r2SCAN meta-GGA gives half-Heusler ZrIrSb a r2SCAN gap without SOC of 1.67 eV. Experimentally, it has an optical gap of 1.9 eV (diffuse reflectance).